Simulation summary

| Formula | Symmetry | Case | measured | Functional | Result |
|---|---|---|---|---|---|
| PtAu4Cu5 | #123 | - | - | r2SCAN | lattice constant a 2.816 Å; lattice constant c 18.03 Å; density 15.11 g/cm³; mean distance to the nearest neighbour 2.676 Å; shortest distance between two atoms 2.620 Å |
| YZnNiGe2 | #119 | - | - | r2SCAN | lattice constant a 4.016 Å; lattice constant c 10.39 Å |
| FeAl5 | #140 | substitutional indium impurity at the aluminum site (In_Al) (2-fold site), 1 in 40 | - | r2SCAN | lattice constant a 6.252 Å; lattice constant c 9.589 Å; mean distance from the doped site to its 2 nearest neighbours 2.518 Å; change in volume per atom 1.166 % |
| TiZrTaSe6 | - | atomically thin sheet | - | r2SCAN | lattice constant a 6.283 Å; height between the outermost atoms 3.143 Å |
| β-cadmium oxalate | - | substitutional germanium impurity at the carbon site (Ge_C), 1 in 8 | - | HSE06 | lattice constant a 6.105 Å; lattice constant b 5.454 Å; lattice constant c 6.656 Å; mean distance from the doped site to its 2 nearest neighbours 1.709 Å; change in volume per atom 6.209 % |
| ordered ZrS1.5Se0.5 | #12 | substitutional tellurium impurity at the selenium site (Te_Se), 1 in 6 | - | r²SCAN+D3(BJ) | lattice constant a 15.99 Å; lattice constant b 3.716 Å; lattice constant c 12.56 Å; mean distance from the doped site to its 3 nearest neighbours 2.896 Å; change in volume per atom 1.469 % |
| SbTe | #164 | substitutional tin impurity at the antimony site (Sn_Sb) (site 1 of 3), 1 in 24 | - | r²SCAN+D3(BJ) | lattice constant a 4.286 Å; lattice constant c 24.21 Å; mean distance from the doped site to its 6 nearest neighbours 3.109 Å; change in volume per atom -0.570 % |
| MnTe2 (manganese ditelluride) | #164 | - | MnTe2 (Pa-3): density 6.15 g/cm³ (from lattice constant) | rVV10 | lattice constant a 3.933 Å; lattice constant c 6.029 Å; density 6.375 g/cm³; mean distance to the nearest neighbour 2.732 Å; mean spacing of the layers 6.029 Å |
| Sc3ZrGa12 | #123 | - | - | r2SCAN | lattice constant a 4.071 Å; lattice constant c 16.34 Å |
| HgZn3SeTe3 | #38 | substitutional aluminum impurity at the zinc site (Al_Zn) (next to 1 Se and 3 Te), 1 in 12 | - | r2SCAN | lattice constant a 4.353 Å; lattice constant b 8.676 Å; lattice constant c 12.31 Å; mean distance from the doped site to its 4 nearest neighbours 2.612 Å; change in volume per atom 1.092 % |
| Ta2MoSe4Te2 | #156 | substitutional chlorine impurity at the tellurium site (Cl_Te) (site 2 of 2), 1 in 8 | - | r²SCAN+rVV10 | lattice constant a 3.465 Å; lattice constant c 20.34 Å; mean distance from the doped site to its 3 nearest neighbours 2.470 Å; change in volume per atom -2.352 % |
| MgZn7SeTe7 | Cm | - | - | r2SCAN | lattice constant a 29.24 Å; lattice constant b 4.309 Å; lattice constant c 7.454 Å |
| MgLa2GeO6 | R-3 | Pb substituting for La, 1 in 6 | - | PBEsol | lattice constant a 5.513 Å; lattice constant c 13.29 Å; mean distance from the doped site to its 3 nearest neighbours 2.339 Å; change in volume per atom 0.263 % |
| α-chromium | - | substitutional cobalt (Co_Cr), 3.12% Co | - | PBEsol | lattice constant a 2.816 Å; mean distance from the doped site to its 8 nearest neighbours 2.458 Å; change in volume per atom 0.105 % |
| Hf5CuSb3 | #193 | substitutional bismuth impurity at the antimony site (Bi_Sb), 1 in 12 | - | r2SCAN | lattice constant a 8.549 Å; lattice constant c 5.731 Å; mean distance from the doped site to its 9 nearest neighbours 3.039 Å; change in volume per atom 0.489 % |
| YMo2Si2C | #123 | substitutional germanium impurity at the silicon site (Ge_Si), 1 in 16 | - | r2SCAN | lattice constant a 4.204 Å; lattice constant c 5.296 Å; mean distance from the doped site to its 5 nearest neighbours 2.574 Å; change in volume per atom 0.240 % |
| ZrPd6Si4 | #187 | substitutional cadmium impurity at the palladium site (Cd_Pd) (11-fold site), 1 in 36 | - | r2SCAN | lattice constant a 7.128 Å; lattice constant c 3.745 Å; mean distance from the doped site to its 11 nearest neighbours 2.772 Å; change in volume per atom 0.775 % |
| Ba2CuZn | #194 | - | - | r2SCAN | lattice constant a 4.534 Å; lattice constant c 17.07 Å; density 4.411 g/cm³; mean distance to the nearest neighbour 2.993 Å; shortest distance between two atoms 2.618 Å |
| LuAlB2O6 | #148 | - | - | HSE06 | lattice constant a 4.670 Å; lattice constant c 15.11 Å |
| V3Mo2Pd | #123 | - | - | r2SCAN | lattice constant a 3.079 Å; lattice constant c 9.080 Å; density 8.706 g/cm³; mean distance to the nearest neighbour 2.617 Å; shortest distance between two atoms 2.581 Å |
| VPt12Pd3 | #123 | substitutional gold impurity at the platinum site (Au_Pt) (site 3 of 5), 2.08% Au | - | r2SCAN | lattice constant a 3.917 Å; lattice constant c 15.70 Å; mean distance from the doped site to its 12 nearest neighbours 2.813 Å; change in volume per atom 0.240 % |
| ZrNbO4F | #17 | substitutional sulfur impurity at the oxygen site (S_O) (next to 1 Nb), 1 in 16 | - | r2SCAN | lattice constant a 4.270 Å; lattice constant b 6.204 Å; lattice constant c 7.258 Å; mean distance from the doped site to its nearest neighbour 2.179 Å; change in volume per atom 3.015 % |
| IrB | P63/mmc | Al substituting for B, 1 in 16 | - | r2SCAN | lattice constant a 3.508 Å; lattice constant c 4.044 Å; mean distance from the doped site to its 2 nearest neighbours 2.175 Å; change in volume per atom 2.743 % |
| Ba2LaAg6 | P6/mmm | - | - | r2SCAN | lattice constant a 8.403 Å; lattice constant c 4.090 Å; density 7.044 g/cm³; mean distance to the nearest neighbour 2.997 Å; shortest distance between two atoms 2.761 Å |
| ordered Ga0.625Al0.375N | #160 | substitutional boron impurity at the gallium site (B_Ga) (site 4 of 5), 20% B | - | HSE06 | lattice constant a 3.082 Å; lattice constant c 60.35 Å; mean distance from the doped site to its 4 nearest neighbours 1.767 Å; change in volume per atom -6.065 % |
| Ti2W3C2N3 | #156 | - | - | PBEsol | lattice constant a 2.886 Å; lattice constant c 13.91 Å |
| SrMoNiP2 | #119 | - | - | r2SCAN | lattice constant a 3.913 Å; lattice constant c 12.14 Å |
| TaFe2Al | #123 | - | - | r2SCAN | lattice constant a 4.118 Å; lattice constant c 2.990 Å |
| wurtzite-stannite Ag2HgSnSe4 | - | substitutional vanadium impurity at the tin site, 1 in 4 | - | r2SCAN | lattice constant a 8.409 Å; lattice constant b 7.442 Å; lattice constant c 7.071 Å; mean distance from the doped site to its 4 nearest neighbours 2.363 Å; change in volume per atom -1.905 % |
| Pd4Au2Ag | #1 | - | - | r2SCAN | lattice constant a 4.896 Å; lattice constant b 6.320 Å; lattice constant c 7.465 Å |
| Cs2AgVS4 | #70 | - | a = 5.846, b = 13.943, c = 24.241 Å (on the paper's own axes) | HSE06 | lattice constant a 5.888 Å; lattice constant b 14.26 Å; lattice constant c 24.66 Å; density 3.546 g/cm³; mean distance to the nearest neighbour 2.545 Å; shortest distance between two atoms 2.155 Å |
| La3Pt2 | #148 | substitutional lutetium impurity at the lanthanum site (Lu_La) (10-fold site), 1 in 18 | - | r2SCAN | lattice constant a 9.073 Å; lattice constant c 17.44 Å; mean distance from the doped site to its 10 nearest neighbours 3.235 Å; change in volume per atom -1.164 % |